{"compound": "tetragonal Cl6Cs2PbSn", "space_group": "P4/m", "system": "-1% uniaxial deformation along [110]", "method": "HSE06@PBE", "calculated lowest direct band-gap energy E_dir [eV]": 1.923}
{"compound": "monoclinic ordered Sn0.5Ge0.5O", "space_group": "Cm", "method": "LDA", "mean atomic volume [Å3/atom]": 15.5}
{"compound": "SbVS4", "space_group": "P-6m2", "system": "on the lattice of SbNbS4", "method": "rVV10", "bulk modulus B0 [GPa]": 33}
{"compound": "SSeSn", "system": "2D form, biaxial strain ε∥ = +1%", "method": "HSE06", "calculated lowest direct band-gap energy E_dir [eV]": 2.197}
{"compound": "ordered Mo0.25W0.75O2", "system": "2D form", "method": "HSEsol", "calculated VBM–CBM gap [eV]": 1.90}
{"compound": "monoclinic AlAs5Ga5N", "space_group": "Pm", "method": "PBE", "volumetric mass density [g/cm^3]": 4.994, "avg. NN distance rNN [Å]": 2.311, "unit cell dimension a [Å]": 6.795, "lattice constant b [Å]": 3.904, "c-axis length [Å]": 9.580, "conventional unit-cell parameter β [°]": 90.49}
{"compound": "ordered Hf0.5Zr0.5S2", "system": "2D form", "method": "LAK", "conduction band minimum below the vacuum level [eV]": 5.14}
{"compound": "monoclinic C5Mo6", "space_group": "C2/m", "system": "+3% uniaxial deformation along [100]", "method": "vdW-DF-cx", "electronic density of states near the Fermi level (within about 0.4 eV) [states/eV per atom]": 0.595}
{"compound": "rhombohedral GaInSe2Te", "space_group": "R3m", "system": "at p = 2 GPa", "method": "PBE+D3(BJ)", "calculated VBM–CBM gap [eV]": 0.00}
{"compound": "β-N4Si3", "system": "+0.5% uniaxial deformation along [0001]", "method": "PBE", "εs": 8.2, "experiment": "unstrained N4Si3 (β, P63/m): static permittivity 7.9 (ceramic, 298 K)"}
{"compound": "tetragonal Al2As3Ga2P", "space_group": "P-4m2", "system": "under biaxial strain of -0.5% in the (001) plane", "method": "optB88-vdW", "calculated lowest direct band-gap energy E_dir [eV]": 1.204}
{"compound": "monoclinic IrMo2Si4Zr", "space_group": "Pm", "method": "r2SCAN", "remark": "doubtful: it includes the strain energy of another functional's geometry", "heat of formation [eV per atom]": -0.38}
{"compound": "rhombohedral IrPt", "space_group": "R-3m", "method": "PBE", "electronic density of states near the Fermi level (within about 0.2 eV) [states/eV per atom]": 1.290, "average Fermi velocity [10⁵ m/s]": 4.988}
{"compound": "Co", "space_group": "Fm-3m", "method": "PBE", "electronic density of states near the Fermi level (within about 0.2 eV) [states/eV per atom]": 1.188, "average Fermi velocity [10⁵ m/s]": 3.698, "spin polarization ratio near the Fermi energy [%]": -74.43, "shear modulus (VRH average) [GPa]": 101.7, "Young's modulus (Voigt–Reuss–Hill average) [GPa]": 262.8, "elastic constant C11 [GPa]": 292.8, "experiment": "Young's modulus 199.7 GPa (β (fcc), 298 K), C11 225 GPa (298 K); Co (P63/mmc): shear modulus 77.47 GPa (polycrystal, averaged literature data, extrapolated to 0 K with empirical linear temperature law)"}
{"compound": "A15 Nb3Sb", "system": "under biaxial strain of +2% in the (111) plane", "method": "rev-vdW-DF2", "mean atomic volume [Å3/atom]": 18.8, "experiment": "unstrained Nb3Sb (Pm-3n): volume 18.24 Å³/atom (diffraction)"}
{"compound": "rhombohedral NSiTi2", "space_group": "R-3m", "system": "under biaxial strain of +2.25% in the (11-20) plane", "method": "r2SCAN", "electronic density of states near the Fermi level (within about 0.2 eV) [states/eV per atom]": 0.638, "average Fermi velocity [10⁵ m/s]": 4.052, "energy relative to the unstrained structure [meV per atom]": 11.55, "avg. in-plane stress (+ = tension) [GPa]": 6.680}